{"formula": "MnVO4", "sg": "P21/c", "case": "+2.4% biaxial strain in the (010) plane", "xc": "PBE", "volume [Å³/atom]": 10.1}
{"formula": "GeSi2N4", "sg": "Pm", "case": "-1.5% biaxial strain in the (010) plane", "xc": "PBE", "volume [Å³/atom]": 11.0}
{"formula": "MnAuFeO4", "sg": "Pnma", "xc": "PBE+U", "volume [Å³/atom]": 12.0}
{"formula": "K2S2O4ClF", "sg": "Pm", "case": "-1% uniaxial strain along [100]", "xc": "PBEsol", "volume [Å³/atom]": 20.1}
{"formula": "Cu2InScO4", "sg": "P-3m1, No. 164", "xc": "r2SCAN+D3(BJ)", "volume [Å³/atom]": 13.0}
{"formula": "W3MoFe8", "sg": "P3m1, No. 156", "xc": "PBE", "remark": "doubtful", "volume [Å³/atom]": 12.2}
{"formula": "Ga5Al3Se8", "sg": "P3m1, No. 156", "case": "(0001) plane strained biaxially by -2%", "xc": "PBE+D3(BJ)", "volume [Å³/atom]": 23.8}
{"formula": "Y2AsPS8", "sg": "I-4m2, No. 119", "xc": "LAK", "volume [Å³/atom]": 24.8}
{"formula": "WNbS4", "sg": "P-6m2, No. 187", "case": "(0001) plane strained biaxially by -1%", "xc": "GFN1-xTB (tight binding)", "volume [Å³/atom]": 16.5}
{"formula": "LiMn5F12", "sg": "Cmmm, No. 65", "xc": "PBE+U", "volume [Å³/atom]": 13.0}
{"formula": "ZrHfSiGe", "sg": "Pmm2, No. 25", "xc": "PET-OMat-S (machine-learned potential)", "volume [Å³/atom]": 18.6}
{"formula": "zinc-blende AlAs", "sg": "F-43m", "case": "+3% uniaxial strain along [001]", "xc": "PET-MAD-S 1.6 (machine-learned potential)", "volume [Å³/atom]": 23.2, "lab value": "unstrained AlAs (F-43m): volume 22.67 Å³/atom (diffraction)"}
{"formula": "PbTi2SnO6", "sg": "P4/mmm, No. 123", "case": "P = 1.5 GPa", "xc": "MACE-MPA-0 (machine-learned potential)", "volume [Å³/atom]": 12.3}
{"formula": "NaHgAs", "sg": "P4/nmm, No. 129", "xc": "LAK", "volume [Å³/atom]": 25.4}
{"formula": "CsNaSe", "sg": "F-43m, No. 216", "xc": "r2SCAN", "volume [Å³/atom]": 40.7, "lab value": "CsNaSe (P4/nmm): volume 33.56 Å³/atom (diffraction)"}
{"formula": "theta-Ni2Si", "sg": "P63/mmc", "case": "at 6 GPa", "xc": "r2SCAN", "volume [Å³/atom]": 10.4, "lab value": "Ni2Si (P63/mmc) at ambient pressure: volume 10.22 Å³/atom (diffraction)"}
{"formula": "PbHgS2", "sg": "P3m1", "xc": "PET-MAD-S 1.6+D3(BJ) (machine-learned potential)", "volume [Å³/atom]": 30.4}
{"formula": "ScNO4", "sg": "I-4, No. 82", "xc": "PBEsol", "volume [Å³/atom]": 10.0}
{"formula": "Nb5Ge3", "sg": "I4/mcm", "xc": "PET-OMAD-S (machine-learned potential)", "volume [Å³/atom]": 16.5}
{"formula": "tin(II) oxide", "sg": "F-43m, No. 216", "xc": "optB88-vdW", "volume [Å³/atom]": 21.4, "lab value": "SnO (P4/nmm): volume 18.13 Å³/atom (296 K, diffraction)"}
{"formula": "B1 lead monoselenide", "case": "[111] axis strained uniaxially by -2%", "xc": "WC", "volume [Å³/atom]": 28.2, "lab value": "unstrained PbSe (Fm-3m): volume 28.67 Å³/atom (298 K, diffraction)"}
{"formula": "AuAg2Cu3", "sg": "Fmm2, No. 42", "xc": "MACE-MPA-0 (machine-learned potential)", "volume [Å³/atom]": 16.4}
{"formula": "indium metal", "sg": "P6/mmm, No. 191", "xc": "MACE-MPA-0 (machine-learned potential)", "volume [Å³/atom]": 28.0, "lab value": "In (I4/mmm): volume 26.14 Å³/atom (diffraction)"}
{"formula": "Li2Zn3Te4", "sg": "P-43m, No. 215", "case": "(111) plane strained biaxially by +1.6%", "xc": "PBEsol", "volume [Å³/atom]": 26.5}